Simulation summary

Calculations on YNiCuSn (F-43m) with DFT (r2SCAN) yield a shear modulus of 39.5 GPa, a Young's modulus of 106 GPa, a Poisson ratio of 0.34, a density of 7.94 g/cm³, a hydrostatic bulk modulus of 110 GPa and a universal anisotropy index of 0.06. In the lab, MnF2 (Pbcn) shows a density of 3.99 g/cm³ (orthorhombic high-pressure phase (II), X-ray density, X-ray diffraction). In the lab, MnF2 (rutile, P42/mnm) shows a shear modulus of 30.8 GPa (298 K, Hill average from single-crystal elastic constants, ultrasonic pulse), a Poisson's ratio of 0.343 (298 K, Hill average from single-crystal elastic constants, resonance) and a bulk modulus of 89 GPa (ultrasonic). Calculations on MnF₂ (Pbcn) with r2SCAN+U yield a shear modulus of 25.4 GPa, a Young's modulus of 69.0 GPa, a Poisson ratio of 0.36, a density of 3.99 g/cm³, a hydrostatic bulk modulus of 79.6 GPa and a universal anisotropy index of 1.1. With r2SCAN+rVV10, we obtain for C₃₀H₃₄Co₂N₄O₈ (P-1) a shear modulus of 7.4 GPa, a Young's modulus of 19.5 GPa, a Poisson ratio of 0.32, a density of 1.68 g/cm³, a hydrostatic bulk modulus of 16.3 GPa and a universal anisotropy index of 1.8. Calculations on Sr3AgGa (Cmcm) with r2SCAN+rVV10 yield a shear modulus of 14.3 GPa, a Young's modulus of 36.0 GPa, a Poisson ratio of 0.26, a density of 4.35 g/cm³, a hydrostatic bulk modulus of 24.7 GPa and a universal anisotropy index of 0.18. With DFT (r2SCAN), we obtain for LiSrLuS₃ (C2/m) a shear modulus of 39.5 GPa, a Young's modulus of 97.5 GPa, a Poisson ratio of 0.23, a density of 4.63 g/cm³, a hydrostatic bulk modulus of 60.8 GPa and a universal anisotropy index of 0.08. With DFT (r2SCAN), we obtain for Y₁₂Ni₆In (Im-3) a shear modulus of 29.5 GPa, a Young's modulus of 76.1 GPa, a Poisson ratio of 0.29, a density of 5.53 g/cm³, a hydrostatic bulk modulus of 59.8 GPa and a universal anisotropy index of 0.05. Calculations on beta-Na₂ThF₆ with DFT (r2SCAN) yield a shear modulus of 29.1 GPa, a Young's modulus of 74.7 GPa, a Poisson ratio of 0.28, a density of 5.54 g/cm³, a hydrostatic bulk modulus of 56.0 GPa and a universal anisotropy index of 0.63. When Ga2S3 (Cc) is measured, the density is 3.7 g/cm³ and the bulk modulus is 47 GPa (powder, high-pressure X-ray diffraction). Calculations on Ga2S3 (Cmc21) with r2SCAN+rVV10 yield a shear modulus of 22.0 GPa, a Young's modulus of 56.6 GPa, a Poisson ratio of 0.29, a density of 3.91 g/cm³, a hydrostatic bulk modulus of 35.8 GPa and a universal anisotropy index of 5.9. Calculations on InGaS₃ (Cmc2₁) with r2SCAN+rVV10 yield a shear modulus of 18.3 GPa, a Young's modulus of 47.6 GPa, a Poisson ratio of 0.30, a density of 4.18 g/cm³, a hydrostatic bulk modulus of 33.7 GPa and a universal anisotropy index of 6.4. Calculations on La₄CuGa₃ (P4/mmm) with DFT (r2SCAN) yield a shear modulus of 26.7 GPa, a Young's modulus of 68.9 GPa, a Poisson ratio of 0.29, a density of 6.56 g/cm³, a hydrostatic bulk modulus of 55.1 GPa and a universal anisotropy index of 0.55. Calculations on Rb₂Co(H₂P₂O₇)₂·2H₂O (P-1) with r2SCAN+U yield a shear modulus of 12.6 GPa, a Young's modulus of 32.1 GPa, a Poisson ratio of 0.28, a density of 2.77 g/cm³, a hydrostatic bulk modulus of 22.6 GPa and a universal anisotropy index of 2.4. With DFT (r2SCAN), we obtain for Ba₂Ca₃Ag₂ (C2/m) a shear modulus of 8.2 GPa, a Young's modulus of 21.4 GPa, a Poisson ratio of 0.31, a density of 3.73 g/cm³, a hydrostatic bulk modulus of 18.8 GPa and a universal anisotropy index of 0.93. With DFT (r2SCAN), we obtain for Cr₂Ru₅Ir (Amm2) a shear modulus of 159 GPa, a Young's modulus of 395 GPa, a Poisson ratio of 0.24, a density of 12.3 g/cm³, a hydrostatic bulk modulus of 258 GPa and a universal anisotropy index of 0.06. With DFT (r2SCAN), we obtain for BaMg₂Ag (Cmcm) a shear modulus of 15.6 GPa, a Young's modulus of 39.3 GPa, a Poisson ratio of 0.26, a density of 4.14 g/cm³, a hydrostatic bulk modulus of 25.6 GPa and a universal anisotropy index of 0.85. Calculations on KH₄C₂PO₆ (P2₁) with DFT (r2SCAN) yield a shear modulus of 12.4 GPa, a Young's modulus of 30.6 GPa, a Poisson ratio of 0.24, a density of 2.11 g/cm³, a hydrostatic bulk modulus of 17.0 GPa and a universal anisotropy index of 2.0. In experiments on MnSiO3 (P21/c), the density is 3.819 g/cm³ (primitive clinopyroxene) and the bulk modulus is 102 GPa (clinopyroxene P21/c). With r2SCAN+U, we obtain for MnSiO₃ clinopyroxene a shear modulus of 48.0 GPa, a Young's modulus of 121 GPa, a Poisson ratio of 0.26, a density of 3.78 g/cm³, a hydrostatic bulk modulus of 69.2 GPa and a universal anisotropy index of 1.3. With r2SCAN+rVV10, we obtain for La3GeBi (Cmcm) a shear modulus of 27.9 GPa, a Young's modulus of 69.6 GPa, a Poisson ratio of 0.25, a density of 7.03 g/cm³, a hydrostatic bulk modulus of 43.6 GPa and a universal anisotropy index of 0.89. Calculations on YMgPt₂Al₂ (P-3m1) with DFT (r2SCAN) yield a shear modulus of 42.9 GPa, a Young's modulus of 114 GPa, a Poisson ratio of 0.33, a density of 8.45 g/cm³, a hydrostatic bulk modulus of 103 GPa and a universal anisotropy index of 0.54. With DFT (r2SCAN), we obtain for CaYPt₄Sn₂ (P-6m2) a shear modulus of 46.6 GPa, a Young's modulus of 123 GPa, a Poisson ratio of 0.32, a density of 11.7 g/cm³, a hydrostatic bulk modulus of 110 GPa and a universal anisotropy index of 0.17. With DFT (r2SCAN), we obtain for ScZr₂NiCu₂Ga₃ (Amm2) a shear modulus of 47.3 GPa, a Young's modulus of 127 GPa, a Poisson ratio of 0.34, a density of 7.20 g/cm³, a hydrostatic bulk modulus of 131 GPa and a universal anisotropy index of 7.0. With DFT (r2SCAN), we obtain for Y2Ir2Al (C2/c) a shear modulus of 38.4 GPa, a Young's modulus of 104 GPa, a Poisson ratio of 0.36, a density of 9.61 g/cm³, a hydrostatic bulk modulus of 123 GPa and a universal anisotropy index of 0.37. With r2SCAN+rVV10, we obtain for ZnC (P-3m1) a shear modulus of 57.8 GPa, a Young's modulus of 143 GPa, a Poisson ratio of 0.23, a density of 5.05 g/cm³, a hydrostatic bulk modulus of 31.9 GPa and a universal anisotropy index of 69. Calculations on Pt9Cu3B5 (P-62m) with DFT (r2SCAN) yield a shear modulus of 43.6 GPa, a Young's modulus of 124 GPa, a Poisson ratio of 0.42, a density of 15.9 g/cm³, a hydrostatic bulk modulus of 247 GPa and a universal anisotropy index of 0.47. Calculations on YPSe₃S (P-1) with r2SCAN+rVV10 yield a shear modulus of 10.2 GPa, a Young's modulus of 26.3 GPa, a Poisson ratio of 0.29, a density of 4.13 g/cm³, a hydrostatic bulk modulus of 18.1 GPa and a universal anisotropy index of 4.6. Calculations on HfZr₂Sb₂ (P4/mbm) with DFT (r2SCAN) yield a shear modulus of 50.3 GPa, a Young's modulus of 132 GPa, a Poisson ratio of 0.31, a density of 8.93 g/cm³, a hydrostatic bulk modulus of 115 GPa and a universal anisotropy index of 1.0. Calculations on Zr₂Zn₃ (P4/mbm) with DFT (r2SCAN) yield a shear modulus of 47.1 GPa, a Young's modulus of 124 GPa, a Poisson ratio of 0.32, a density of 7.07 g/cm³, a hydrostatic bulk modulus of 113 GPa and a universal anisotropy index of 3.6. Calculations on Sc2Ni2Rh4B (I4/mmm) with DFT (r2SCAN) yield a shear modulus of 85.1 GPa, a Young's modulus of 223 GPa, a Poisson ratio of 0.31, a density of 8.71 g/cm³, a hydrostatic bulk modulus of 198 GPa and a universal anisotropy index of 0.14. With DFT (r2SCAN), we obtain for PrAl₂Si₂ (P-3m1) a shear modulus of 44.4 GPa, a Young's modulus of 112 GPa, a Poisson ratio of 0.27, a density of 3.91 g/cm³, a hydrostatic bulk modulus of 79.6 GPa and a universal anisotropy index of 0.69. With r2SCAN+rVV10, we obtain for Sr₃SnTe₄ (P4/mmm) a shear modulus of 23.0 GPa, a Young's modulus of 57.6 GPa, a Poisson ratio of 0.25, a density of 5.16 g/cm³, a hydrostatic bulk modulus of 38.5 GPa and a universal anisotropy index of 1.6. With r2SCAN+rVV10, we obtain for C4H2O4N2 (P21/c) a shear modulus of 14.2 GPa, a Young's modulus of 35.9 GPa, a Poisson ratio of 0.26, a density of 2.08 g/cm³, a hydrostatic bulk modulus of 25.1 GPa and a universal anisotropy index of 2.7. Calculations on NdHg₂ (P6/mmm) with DFT (r2SCAN) yield a shear modulus of 29.6 GPa, a Young's modulus of 77.2 GPa, a Poisson ratio of 0.30, a density of 11.9 g/cm³, a hydrostatic bulk modulus of 60.3 GPa and a universal anisotropy index of 0.69. Calculations on AgCdSb (F-43m) with r2SCAN+rVV10 yield a shear modulus of 11.5 GPa, a Young's modulus of 32.8 GPa, a Poisson ratio of 0.42, a density of 7.98 g/cm³, a hydrostatic bulk modulus of 72.1 GPa and a universal anisotropy index of 1.3.